2H-SiC (space group P63mc), -0.75% biaxial strain in the (0001) plane
functional: GGA-PBE
calculated direct gap E_g,dir: 4.061 eV
observed: unstrained SiC (cubic, F-43m): smallest direct gap = 6.0 eV (300 K)

ordered Mg0.25Cd0.25Zn0.5S (space group P3m1, trigonal), (0001)-plane biaxial strain: -0.5%
functional: HSE06@PBE
calculated direct gap E_g,dir: 2.892 eV

PbBr2 (space group P42/mnm)
functional: SCAN
calculated direct gap E_g,dir: 2.973 eV
observed: PbBr2 (Pnma): band gap = 4.1 eV (8 K, two-photon excitation spectroscopy)

fluorite-type GeO2
functional: r²SCAN
remark: doubtful: the gap is so narrow that the bands may be crossed or inverted
calculated direct gap E_g,dir: 2.021 eV
observed: GeO2 (rutile, P42/mnm): band gap = 4.68 eV